Volume: theory against experiment

### CrCoPt2 (P4/mmm)
| source | value | notes |
|---|---|---|
| measured | 13.66 Å³/atom | diffraction |
| MACE-MPA-0 (machine-learned potential) | 13.95 Å³/atom | calculated |
| DFT-r2SCAN | 13.94 Å³/atom | calculated |
| DFT-PBE | 13.82 Å³/atom | calculated |

### ZrPtGe (Pnma)
| source | value | notes |
|---|---|---|
| measured | 16.91 Å³/atom | 295 K, diffraction |
| DFT-PBEsol | 16.79 Å³/atom | calculated |
| DFT-HSE06 | 16.99 Å³/atom | calculated |
| DFT-PBE | 17.39 Å³/atom | calculated |

### C9H11IO3 (P-1)
| source | value | notes |
|---|---|---|
| measured | 10.49 Å³/atom | 295 K, diffraction |
| r²SCAN+rVV10 | 9.83 Å³/atom | calculated |

### SmNi2Si2 (I4/mmm)
| source | value | notes |
|---|---|---|
| measured | 15.30 Å³/atom | diffraction |
| DFT-r2SCAN | 15.24 Å³/atom | calculated |
| PET-OMat-S (machine-learned potential) | 15.42 Å³/atom | calculated |
| DFT-PBEsol | 14.97 Å³/atom | calculated |

### CuC3H6S3I (P-1)
| source | value | notes |
|---|---|---|
| measured | 15.49 Å³/atom | 293 K, diffraction |
| r²SCAN+rVV10 | 14.62 Å³/atom | calculated |

### Na2Mg(SO4)2·16H2O (P-1)
| source | value | notes |
|---|---|---|
| measured | 9.23 Å³/atom | 298 K, diffraction |
| r²SCAN+rVV10 | 8.93 Å³/atom | calculated |

### RbGe3TaO9 (P-6c2)
| source | value | notes |
|---|---|---|
| measured | 15.51 Å³/atom | diffraction |
| DFT-r2SCAN | 15.77 Å³/atom | calculated |
| r²SCAN+rVV10 | 15.56 Å³/atom | calculated |

### SrMn(SeO3)2 (P21/c)
| source | value | notes |
|---|---|---|
| measured | 15.74 Å³/atom | 298 K, diffraction |
| r²SCAN+U | 15.9 Å³/atom | calculated |

### C5H4N4O (C2/c)
| source | value | notes |
|---|---|---|
| measured | 9.99 Å³/atom | 123 K, diffraction |
| r²SCAN+rVV10 | 9.58 Å³/atom | calculated |

### AsI3F6 (P-1)
| source | value | notes |
|---|---|---|
| measured | 24.08 Å³/atom | diffraction |
| r²SCAN+rVV10 | 22.15 Å³/atom | calculated |

### Ba2Zn2B6O13 (P-1)
| source | value | notes |
|---|---|---|
| measured | 12.04 Å³/atom | 300 K, diffraction |
| DFT-r2SCAN | 12.2 Å³/atom | calculated |
| r²SCAN+rVV10 | 11.79 Å³/atom | calculated |

### GaC5NH5I3 (P-1)
| source | value | notes |
|---|---|---|
| measured | 18.78 Å³/atom | 123 K, diffraction |
| r²SCAN+rVV10 | 18.38 Å³/atom | calculated |